DFT results

[r2SCAN+rVV10] In2SeS (Cc): calculated bandgap energy = 1.7 eV
[r2SCAN+rVV10] CaB2O4-I: formation energy per atom = -2.9 eV per atom [expt.: formation enthalpy = -2077 kJ/mol (298 K)]
[r²SCAN] Ba2AgInP2H2 (Pmna): bulk modulus B_0 = 44 GPa
[HSE06] Li3Zr4Ni4In3Sn (R3m): volume = 16 Å³ per atom
[r²SCAN] SrP (P-62m), carriers: holes, per-atom: 0.1: r2SCAN-calculated critical temperature for superconductivity at a hole doping level of 0.1 per atom = 0.0 K, superconducting critical temperature T_c at a hole doping of 0.1 per atom (anisotropic theory, r2SCAN) = 0.0 K, r2SCAN electron-phonon coupling constant λ at a doping of 0.1 holes per atom = 0.28, ω_log (r2SCAN, 0.1 holes/atom) = 14.6 meV
[r²SCAN] Ca2HgSn (Fm-3m): crystal density = 5.93 g/cm3, energy relative to competing phases = -45 meV atom⁻¹, cohesive energy E_c = 2.71 eV per atom
[r²SCAN] Tm2HfN3 (Immm): volume = 13 Å³ per atom
[r²SCAN] La3Al4O7 (I4/mmm): calculated bandgap energy = 0.0 eV
[PBEsol] Y4PtAu3Sn4 (P-43m): bulk modulus B_0 = 94 GPa
[r²SCAN] Be2SiO4 (Pmn2_1): fully quasi-harmonic mean linear thermal expansivity at T = 300 K computed with r2SCAN = 4.9 ppm/K, degree of cancellation of the positive thermal expansivity contribution by negative-γ phonon modes at T = 300 K (r2SCAN meta-GGA) = 0.00 %, r2SCAN-calculated κ_ph/CLTE at T = 300 K = 14.50 MW/m [expt.: Be2SiO4 (phenacite, R-3): linear thermal expansion coefficient = 6.4 10⁻⁶/K]
[r²SCAN] LuCuAsO (P4/nmm): polarised reflectance contrast ΔR at 555 nm = 11 points
[r²SCAN] Zn2GeSiN4 (I-4), temperature: 300, carriers: electrons, doping: 19: AMSET input longitudinal modulus = 355 GPa
[Boltzmann equation in the hybrid HSE06] Cu3GeTa2NbO11 (C2/c), temperature: 400: average lattice thermal conductivity at 400 K from the Boltzmann transport equation (HSE06) = 1.94 W/mK, phonon ⟨Γ/ω⟩ at 400 K (HSE06, BTE) = 6.37 %, relative coherence contribution to the lattice thermal conductivity at 400 K (BTE, HSE06) = 43.02 %
[r2SCAN+rVV10] HfTa2N (Immm), (110) surface plane: surface energy γ = 2.7 J m-2
[r²SCAN] VB2O4 (C2/c): largest site-resolved magnetic moment = 2.06 μB, saturation magnetization = 0.00 T, energy advantage of parallel spin alignment over the best alternative arrangement = -334 meV per magnetic atom
[r²SCAN] Sn2GeTe3 (P3m1): magnetization M = 0.0 μB/atom
[r2SCANh] CdInGaGeN4 (Pc): calculated bandgap energy = 1.9 eV
[Boltzmann equation in r2SCAN] ZrSn3O8 (Pmn2_1): wave-like tunneling fraction of the lattice thermal conductivity at 300 K from the Boltzmann transport equation with r2SCAN = 5.00 %, lattice thermal conductivity anisotropy ratio κ_max/κ_min at 300 K (BTE, r2SCAN) = 1.58, lowest principal lattice thermal conductivity at 300 K from the phonon Boltzmann equation with r2SCAN force constants = 21.45 W/mK, average phonon broadening relative to mode frequency at 300 K from the BTE with the r2SCAN functional = 1.00 %, average lattice thermal conductivity at 300 K from the Boltzmann transport equation with r2SCAN = 25.65 W/mK
[r²SCAN] PdBe2 (R-3m): formation energy per atom = -0.4 eV per atom
[r2SCAN+U] V2Mo3O14 (P1): crystal density = 4.08 g/cm3, energy relative to competing phases = 21 meV atom⁻¹
[Boltzmann equation in r2SCAN+rVV10] CuBe3AlTe5 (P1), temperature: 300: mean phonon thermal conductivity κ_ph at 300 K calculated using r2SCAN with van der Waals corrections = 17.8 W/mK, lowest principal lattice thermal conductivity at 300 K from the phonon Boltzmann equation with r2SCAN force constants = 17.36 W/mK, lattice thermal conductivity anisotropy ratio κ_max/κ_min at 300 K (BTE, r2SCAN) = 1.06, average phonon broadening relative to mode frequency at 300 K from the BTE with the r2SCAN functional = 1.26 %, wave-like tunneling fraction of the lattice thermal conductivity at 300 K from the Boltzmann transport equation with r2SCAN = 0.36 %
[r2SCAN+rVV10] Mo4BS8Cl3 (P-6), (0001) surface plane: surface energy γ = 0.1 J m-2
[HSE06] α-MoO3 (Pnma): calculated minimum direct energy gap = 4.27 eV [expt.: MoO3 (orthorhombic alpha-MoO3, Pnma): smallest direct gap = 3.2 eV (nanostructure, diffuse reflectance spectroscopy)]
[AMSET without the carriers' screening of phonons (r2SCAN's bands fitted to HSE06's, with spin-orbit coupling)] ZrSn2Se4 (Pbam): μ_h (AMSET, 600 K) = 10 cm²/(V s), AMSET-calculated p-type power factor maximized over carrier concentration at 600 K = 6.5 μW/(cm K²), p-type Seebeck coefficient S (10¹⁹ cm⁻³, 600 K, AMSET) = 371 μV K⁻¹, p-type zT_max at 600 K for an assumed κ_lat = 0.26, AMSET-calculated p-type mobility at 600 K along the axis with the second-highest mobility = 10 cm²/(V s), intrinsic hole–polar-phonon scattering rate at 600 K = 247.4 per ps
[HSE06] chalcopyrite LiInTe2 (I-42d): formation energy per atom = -0.8 eV per atom
[r2SCAN+rVV10] ZnO2 (Pa-3): bulk modulus B_0 = 170 GPa [expt.: ZnO2 (Pa-3): bulk modulus = 174 GPa (nanostructure, compression to 36 GPa at room temperature)]
[Meep, on r2SCAN+rVV10] ThPtBi (F-43m): dense-line contrast of the mask = 93.4 %, mask ΔBF between two pitches = 8.1 nm
[r2SCAN+rVV10] RuW2Te4 (P-1): volume = 25 Å³ per atom
[r2SCAN+U] Fe3RuO6 (R3): formation energy per atom = -1.5 eV per atom
[r²SCAN] Ru4Ga4Ge4Si (Cmce): crystal density = 8.32 g/cm3, energy relative to competing phases = 111 meV atom⁻¹, cohesive energy E_c = 4.62 eV per atom
[r²SCAN] Ti2Ag5C (P-3m1): crystal density = 8.46 g/cm3, energy relative to competing phases = 29 meV atom⁻¹, cohesive energy E_c = 4.18 eV per atom, total DOS at the Fermi energy = 0.48 per eV per atom
[r²SCAN] La2MgO4 (Pbam), (111) surface: surface energy γ = 0.8 J m-2